Calculated properties

| Formula | Space group | System | Theory | Remark | Result | experimental value |
|---|---|---|---|---|---|---|
| NbTaLi2O6 | R3 | neutral missing niobium atom (v_Nb), 40-atom supercell, referenced to the pure elements | PET-OMat-S (machine-learned potential) | - | formation energy E_f 16.42 eV | - |
| Y2AlSnSi2 | C2/m | (010) surface, 6.2 Å film | revPBE | - | density of states within about 0.2 eV of the Fermi energy 0.529 states/eV per atom | - |
| chalcopyrite ZnSnP2 | I-42d | (110) surface, 8.0 Å film | DFT (PBEsol) | - | ionisation energy 5.16 eV | ZnSnP2 (I-42d): ionisation energy = 5.2 eV |
| C14 Laves phase TiFe2 | P63/mmc | (10-10) surface, 11.9 Å film | DFT-LDA | - | magnetization M 0.48 μB per atom | - |
| Ge2SbAlTe5 | P3m1 | neutral interstitial lithium (Li_i), 36-site supercell | rVV10 | - | largest atomic shift in the host crystal 0.212 Å | - |
| MoW3Se4Te4 | Pm | antimony atom occupying a tungsten lattice site (Sb_W) (next to 4 Se, 2 Te and 2 W), 1 out of 6 | rev-vdW-DF2 | doubtful: it includes the strain energy of another functional's geometry | substitution energy 2.44 eV | - |
| GeCSi4 | P-1 | - | PET-OMAD-S (machine-learned potential) | - | polycrystalline shear modulus in the Voigt-Reuss-Hill approximation 67.07 GPa; Young's modulus E in the Hill approximation 167.1 GPa; ω_max(Γ) of the simulation cell 730.8 1/cm; Poisson's ratio (Voigt–Reuss–Hill average) 0.245; Vickers hardness predicted by an empirical model 10.13 GPa; vL (polycrystal) 7.788 km s⁻¹ | - |
| B2NP | R3m | (11-20) surface, 5.8 Å film | HSE06 hybrid DFT | - | calculated energy gap 2.06 eV | - |
| GaTe | - | nanosheet | HSE06@PBE | - | conduction band minimum below the vacuum level 3.63 eV | - |
| AcN | P6_3mc | (10-10) surface plane, 14.7 Å slab | r2SCAN meta-GGA | - | surface energy per unit area 0.77 J m-2 | - |
| TiBaO3 | Pm | lanthanum atom occupying a barium lattice site (La_Ba), 1 out of 6 | PW91 | doubtful: it includes the strain energy of another functional's geometry | substitution energy -0.80 eV | - |
| InSe | R3m | nanosheet, layer number N = 1 | PBEsol+D3 | - | mh* (harmonic average over directions) 3.751 mₑ | - |